Calculated properties

crystal  symmetry  case  experiment  theory  remark  work function [eV]
monoclinic TaW4Mo(001)  #11  15.5 Å thick  -  MS-PBEl  -  3.8
rhombohedral TaTe2  #160  2D sheet, 2-layer-thick film  -  r2SCAN+rVV10  -  5.1
GaAlAs2  P-3m1  (11-20) surface, 11.2 Å film  -  DFT-PBEsol  -  5.4
RuIrCuAl  P4mm  (110) surface, 8.1 Å film  -  DFT-PBEsol  -  4.9
rock salt ScAs(001)  -  8.1 Å thick  -  r2SCAN+SOC  -  4.1
monoclinic V2Pd5(001)  #15  10.5 Å thick  -  DFT-r2SCAN  -  4.3
hexagonal RhAl6Ge2(10-10)  #189  5.8 Å thick  -  MS-B86bl  -  4.0
hexagonal WNi3(10-10)  #194  8.7 Å thick  -  r2SCAN+rVV10  -  5.0
tetragonal Sc4FeCo3(100)  #139  8.7 Å thick  -  DFT-r2SCAN  -  4.0
Au2Sn  I4/mmm  (101) surface, 13.6 Å film  -  r2SCAN+SOC  -  4.4
monoclinic Ca2AgCu2(100)  #15  14.2 Å thick  -  r2SCAN+rVV10  -  2.8
tetragonal Sc4CoNi3(110)  #123  11.0 Å thick  -  DFT-PBEsol  -  3.7
rhombohedral Ta6NbCo6(10-11)  #166  4.2 Å thick  -  DFT-r2SCAN  doubtful  4.2
tetragonal VP(100)  #109  14.1 Å thick  -  DFT-r2SCAN  -  4.8
cubic Sc2Ir6B(111)  #225  9.2 Å thick  -  DFT-HSE06  -  5.2
UBC  Cmcm  (100) surface, 7.2 Å film  -  PBEsol+SOC  -  3.5
hexagonal Na3P(10-10)  #194  17.1 Å thick  -  DFT-PBEsol  -  3.0
LaPd4In2  -  (101) film, about 9 Å thick (on the ordered crystal's own axes)  -  N12  -  4.1
tetragonal Au4Cu(101)  #139  11.3 Å thick  -  DFT-PBEsol  -  5.1
orthorhombic URuB4(010)  #65  4.7 Å thick  -  DFT-PBEsol  -  3.3
Sc4Au2CuGa  R-3m  (11-20) surface, 11.7 Å film  -  HSE12s  -  3.8
orthorhombic MnSnSb2O8(010)  #65  3.4 Å thick  -  DFT-PBEsol  not the ground state  5.8
alpha-FeSi2(001)  -  15.3 Å thick  FeSi2 (Cmce): work function = 4.7 eV (film, ultraviolet photoelectron spectroscopy)  DFT-HSE06  -  5.7
hexagonal VNi3(0001)  #194  8.2 Å thick  -  HISS  -  5.0